Calculated properties

HSE run on ordered SnS1.5Se0.5 (space group No. 46), Ga_Sn center (next to 4 S and 2 Se), 1 in 8 finished: calculated largest gap near EF = 0.362 eV, calculated energy of the lowest unoccupied state relative to the highest occupied state = 0.000 eV
PBE+D3(BJ) run on 4H-SnS2 (space group P63mc), As substituting for S (site 1 of 2), 6.25% As finished: calculated largest gap near EF = 0.403 eV, calculated energy of the lowest unoccupied state relative to the highest occupied state = 0.000 eV; vs expt.: undoped SnS2 (4-layer polytype, P63mc): band gap 2.22 eV (optical absorption)
GGA-PBEsol run on tetragonal spinel manganomanganic oxide, Fe_Mn center (site 1 of 2), 1 in 12 finished: calculated largest gap near EF = 0.233 eV, calculated energy of the lowest unoccupied state relative to the highest occupied state = 0.000 eV
GGA-PBEsol run on GeHf5N8 (space group Pm), C substituting for N (site 4 of 8), 6.25% C finished: calculated largest gap near EF = 0.962 eV, calculated energy of the lowest unoccupied state relative to the highest occupied state = 0.962 eV
r²SCAN run on AlGa2As3 (space group No. 3), Sb_As center (next to 2 Al and 2 Ga), 1 in 12 finished: calculated largest gap near EF = 0.855 eV, calculated energy of the lowest unoccupied state relative to the highest occupied state = 0.855 eV
GGA-PBE run on MgO2 (space group Pa-3) finished: calculated largest gap near EF = 3.783 eV, calculated energy of the lowest unoccupied state relative to the highest occupied state = 3.783 eV; vs expt.: MgO2 (Pa-3): optical gap 4.41 eV (nanostructure, UV-Vis absorption)
DFT-LDA run on Zn3CdMg2Te6 (space group No. 156) finished: calculated largest gap near EF = 1.022 eV, calculated energy of the lowest unoccupied state relative to the highest occupied state = 1.022 eV
r²SCAN run on Mg2Zn2SSe3 (space group P3m1) finished: calculated largest gap near EF = 2.454 eV, calculated energy of the lowest unoccupied state relative to the highest occupied state = 2.454 eV
PBE0 run on ordered Ga0.2Al0.8N (space group No. 44), C_N center (next to 2 Al and 2 Ga), 20% C (remark: doubtful) finished: calculated largest gap near EF = 1.453 eV, total magnetic moment per cell = 0.239 μ_B, largest on-site spin moment = 0.066 μ_B
HSE run on SnZrS4 (space group No. 156) finished: calculated largest gap near EF = 1.702 eV, calculated energy of the lowest unoccupied state relative to the highest occupied state = 1.702 eV
DFT-LDA run on Zn3SeTe2 (space group No. 156) finished: calculated largest gap near EF = 0.445 eV, calculated energy of the lowest unoccupied state relative to the highest occupied state = 0.445 eV
DFT-LDA run on ordered Sn0.125Si0.875C (space group No. 8), N_C center (site 3 of 8), 1 in 16 finished: calculated largest gap near EF = 1.030 eV, calculated energy of the lowest unoccupied state relative to the highest occupied state = 0.000 eV
WC run on ordered GaP0.4As0.6 (space group No. 119), Si_Ga center (site 3 of 3), 1 in 15 finished: calculated largest gap near EF = 0.766 eV, calculated energy of the lowest unoccupied state relative to the highest occupied state = 0.000 eV; vs expt.: undoped GaP0.4As0.6 (alloy, F-43m): band gap 1.91 eV (300 K)
GGA-PBE run on Sb3GaSe4Te2, neutral Sb-on-Te antisite (site 2 of 2) in a sheet, 20-atom cell (remark: doubtful: the moment doesn't fit the electron count, so bands are partly filled on this k-mesh) finished: calculated largest gap near EF = 0.282 eV, calculated energy of the lowest unoccupied state relative to the highest occupied state = 0.000 eV
GGA-PBE run on NaBiTi2O6 (BNT) (space group No. 146), neutral V_Bi center, 40-atom cell finished: calculated largest gap near EF = 1.586 eV, calculated energy of the lowest unoccupied state relative to the highest occupied state = 0.204 eV; vs expt.: undoped Na0.5Bi0.5TiO3 (alloy, R3c): optical gap 3.03 eV (ceramic, direct-gap Tauc extrapolation, UV-visible Tauc plot)
rVV10 run on PaCl5 (protactinium(V) chloride) (space group No. 15), Hf_Pa center, 16.7% Hf finished: calculated largest gap near EF = 1.920 eV, calculated energy of the lowest unoccupied state relative to the highest occupied state = 0.163 eV
GGA-PBEsol run on orthorhombic perovskite barium metatitanate, Cl_O center (next to 2 Ti), 16.7% Cl finished: calculated largest gap near EF = 1.587 eV, calculated energy of the lowest unoccupied state relative to the highest occupied state = 0.000 eV; vs expt.: undoped BaTiO3 (perovskite, P4mm): band gap 3.22 eV
HSE run on TiSiC2 (space group R3m), P substituting for C (next to 3 Si and 1 Ti), 7.14% P finished: calculated largest gap near EF = 1.746 eV, calculated energy of the lowest unoccupied state relative to the highest occupied state = 0.000 eV
DFT-LDA run on GaInO3 (space group No. 8) finished: calculated largest gap near EF = 0.967 eV, calculated energy of the lowest unoccupied state relative to the highest occupied state = 0.967 eV; vs expt.: GaInO3 (β-Ga2O3 type, C2/m): band gap 3.3 eV (approximate)
r2SCANh run on ScInGa2O6 (space group P3m1), neutral O vacancy (next to 1 Ga and 3 In), 30-atom cell finished: calculated largest gap near EF = 1.482 eV, calculated energy of the lowest unoccupied state relative to the highest occupied state = 1.278 eV
HSE06@PBE run on InGaAl2O6 (space group R3), neutral In-on-Al antisite (site 2 of 2), 40-atom cell finished: calculated largest gap near EF = 4.793 eV, calculated energy of the lowest unoccupied state relative to the highest occupied state = 4.793 eV
HSEsol run on ordered CuGa0.5Al0.5O2 (space group No. 164) finished: calculated largest gap near EF = 2.849 eV, calculated energy of the lowest unoccupied state relative to the highest occupied state = 2.849 eV; vs expt.: CuGa0.5Al0.5O2 (alloy, R-3m): band gap 2.84 eV (optical absorption)
HSE06@PBE run on NaAlI4 (sodium aluminum iodide) (space group No. 62), Mg_Na center, 1 in 4 finished: calculated largest gap near EF = 2.622 eV, calculated energy of the lowest unoccupied state relative to the highest occupied state = 0.905 eV, total magnetic moment per cell = 1 μ_B, largest on-site spin moment = 0.188 μ_B
HSE06@PBE run on WSSe (space group No. 187), Te_Se center (site 2 of 2), 1 in 16 finished: calculated largest gap near EF = 1.133 eV, calculated energy of the lowest unoccupied state relative to the highest occupied state = 1.133 eV; vs expt.: WSSe (P3m1): optical gap 1.84 eV (film, 1 layer, photoluminescence band centre)
HSE06+D3(BJ) run on SrCeO3 (strontium cerium oxide) (space group No. 156), Sc_Sr center, 1 in 6 finished: calculated largest gap near EF = 2.711 eV, calculated energy of the lowest unoccupied state relative to the highest occupied state = 0.000 eV, total magnetic moment per cell = 1 μ_B, largest on-site spin moment = 0.331 μ_B
GGA-PBE run on ilmenite-type lithium metaarsenate, Sn_As center, 12.5% Sn finished: calculated largest gap near EF = 3.090 eV, calculated energy of the lowest unoccupied state relative to the highest occupied state = 0.000 eV
TPSS run on LiAgTa2O6 (space group R3), neutral Ta vacancy (site 2 of 2), 40-atom cell finished: calculated largest gap near EF = 1.932 eV, calculated energy of the lowest unoccupied state relative to the highest occupied state = 0.000 eV
GGA-PBE run on 4H-carborundum (space group No. 186), N_C center (site 1 of 2), 25% N finished: calculated largest gap near EF = 1.634 eV, calculated energy of the lowest unoccupied state relative to the highest occupied state = 0.000 eV; vs expt.: undoped SiC (4H, P63mc): band gap 3.3 eV (indirect)
GGA-PBEsol run on CdMg4S5 (space group Cm), neutral Mg vacancy (site 2 of 4), 30-atom cell finished: calculated largest gap near EF = 2.293 eV, calculated energy of the lowest unoccupied state relative to the highest occupied state = 0.000 eV
HSE06@PBE run on orthorhombic zinc silicon nitride (space group No. 33) finished: calculated largest gap near EF = 4.646 eV, calculated energy of the lowest unoccupied state relative to the highest occupied state = 4.646 eV
HSE run on BN (boron nitride) (space group No. 187) finished: calculated largest gap near EF = 5.667 eV, calculated energy of the lowest unoccupied state relative to the highest occupied state = 5.667 eV; vs expt.: optical gap 6.04 eV (deep-UV cryogenic micro-photoluminescence of the exciton)
GGA-PBEsol run on ordered Hg0.25Cd0.75S0.75Se0.25 (space group No. 156), neutral V_Cd center (next to 4 S), 32-atom cell (remark: doubtful: the moment doesn't fit the electron count, so bands are partly filled on this k-mesh) finished: calculated largest gap near EF = 0.535 eV, calculated energy of the lowest unoccupied state relative to the highest occupied state = 0.000 eV